Calculated properties

Formula	Symmetry	Case	Method	Theoretical electronic band gap [eV]	experimental value
SeO3	P-421c, No. 114	at 6 GPa	HSE06+D3(BJ)	4.2	-
CsCuSe	P63/mmc, No. 194	on the lattice of TlCuSe	GW (G0W0@HSE06)	1.8	-
orthorhombic tridymite (SiO2)	C2221, No. 20	+0.8% biaxial strain in the (010) plane	DSH	10.6	unstrained SiO2 (hexagonal, P3121): band gap 8.9 eV (direct)
CSe	Pnma, No. 62	at 0.5 GPa	evGW0@PBEsol	5.0	-
GeSe	P63/mmc	+1.2% biaxial strain in the (10-10) plane	SCAN	0.0	unstrained GeSe (Pnma): band gap 1.2 eV (optical)
Cd3Zn4SSe6	Cm	-	SCAN	1.3	-
Mg4CdHgTe6	P1, No. 1	-	WC	1.4	-
SnS2	R-3m, No. 166	-	HSE	2.2	SnS2 (2H, P-3m1): band gap 2.2 eV (indirect)